First-principles data

Task: estimate the HSE06@PBE result for rutile magnesium difluoride in P42/mnm (under 10 GPa pressure).
Answer: theoretical band-gap energy 10.0 eV
Experimentally, MgF2 (P42/mnm) at ambient pressure has a band gap of 12.0 eV.

Task: estimate the r2SCAN+D3(BJ) result for 2H-stannic sulfide (-0.8% (0001) biaxial strain).
Answer: theoretical direct band gap 2.258 eV
When unstrained SnS2 (CdI2 type, P-3m1) is measured, the smallest direct gap is 2.88 eV (single crystal, forbidden direct transitions, optical absorption).

Task: estimate the PBE result for HfZrO4 in I41/a (+3% biaxial strain in the (001) plane).
Answer: strain energy Es 31.91 meV/atom and mean in-plane stress σ∥ (positive = tensile) 14.33 GPa

Task: estimate the GLLB-SC result for ditantalum pentoxide (Ta2O5) in Pmmn (+2.25% (001) biaxial strain).
Answer: directional harmonic mean hole mass ⟨1/mh*⟩⁻¹ 2.327 m₀

Q: What does PBEsol give for ZnC2Se2 in Pc?
A: The heat of formation is 0.8 eV per atom.

Q: What does PBE give for ZnCdRh4O8 in F-43m?
A: The theoretical density is 7.079 g/cc, the avg. NN distance rNN is 2.066 Å, the unit-cell edge length a is 8.764 Å and the average distance from the Cd site to its 4 nearest neighbors is 2.172 Å.

Q: What does HSE06@PBE give for InI3 in P21/c (-1.5% biaxial strain in the (001) plane)?
A: The theoretical band-gap energy is 3.0 eV.
In the lab, InI3 (P21/c) shows an optical gap of 2.71 eV (from a Tauc plot for indirect transitions, at an unstated temperature, by diffuse reflectance, on a powder).

Q: What does EAM (force field) give for NiAgCuAl in F-43m?
A: The elastic constant C11 is 94.14 GPa, the elastic constant C12 is 112.7 GPa and the elastic constant C44 is 54.40 GPa.